Calculated properties

CsAlSe<sub>2</sub> [C2/c] was studied in r2SCAN+D3(BJ)-ATM, where its computed direct band gap equals 3.426 eV.
Within HSE06, Na<sub>3</sub>TaS<sub>2</sub>Se<sub>2</sub> [Fmm2] is found to have a computed direct band gap of 2.726 eV.
Experimentally, unstrained Se (P3221) has a smallest direct gap of 1.95 eV (at an unstated temperature). Within LDA, trigonal selenium [P3<sub>1</sub>21] ((0001)-plane biaxial strain: +4.5%, cell clamped out of plane) (remark: doubtful: it relaxed to a cell whose proportions differ from the given one's by over 8%) is found to have a computed direct band gap of 0.475 eV.
Within r2SCANh, ordered Sc<sub>0.5</sub>Al<sub>0.5</sub>N [Pmmm] is found to have a computed direct band gap of 1.765 eV.
Within HSE06, ordered CsAsTe<sub>0.5</sub>S<sub>0.5</sub>Se<sub>2</sub> [P1] (remark: doubtful: it relaxed to a cell whose proportions differ from the given one's by over 8%) is found to have a computed direct band gap of 1.311 eV and a hole eff. mass (directional harmonic avg.) of 0.904 mₑ.
When unstrained MoSe2 (2H, P63/mmc) is measured, the smallest direct gap is 1.69 eV (single crystal, 77 K, A exciton series limit, E perpendicular to c, exciton absorption series). 3R-molybdenum diselenide (+0.5% axial strain in the [1-100] direction) was studied in DD-RSH-CAM, where its computed direct band gap equals 1.996 eV.
Bi2O2S [P-3m1] (+2% biaxial strain in the (0001) plane, other dimensions held) was studied in GGA-PBEsol, where its computed direct band gap equals 1.908 eV.
Within HSE06, Rb2ThSnS4 [P2/m] is found to have a computed direct band gap of 2.315 eV.
RbCaSbCl<sub>6</sub> [P312] was studied in AM05, where its computed direct band gap equals 3.590 eV.
K<sub>2</sub>RhO<sub>2</sub>F [P-3m1] was studied in r²SCAN, where its computed direct band gap equals 2.148 eV.
Mg2Al3GaO8 [Cm] was studied in HSE06, where its computed direct band gap equals 6.333 eV.
Within r2SCAN50, LiYRhSb [F-43m] is found to have a computed direct band gap of 2.476 eV.
ordered K<sub>2</sub>Si<sub>0.5</sub>Ge<sub>0.5</sub>P<sub>2</sub> [I222] (-1% axial strain in the [001] direction) was studied in HSE06, where its computed direct band gap equals 2.301 eV.
Experiment gives Ba2CaWO6 (I4/m) an optical gap of 3.6 eV (at room temperature, from the onset of optical absorption). barium calcium tungstate [I4/m] was studied in LDA, where its computed direct band gap equals 2.978 eV.
LiSnN [P6<sub>3</sub>mc] (in the unit cell of LiGeN) was studied in HSE06, where its computed direct band gap equals 1.672 eV.
Within HSE06, K2NiF4-type Rb<sub>2</sub>MgF<sub>4</sub> (+2% axial strain in the [100] direction) is found to have a computed direct band gap of 8.547 eV, a strain energy of 1.289 meV atom⁻¹ and an applied uniaxial stress (σ > 0 for tension) of 1.219 GPa.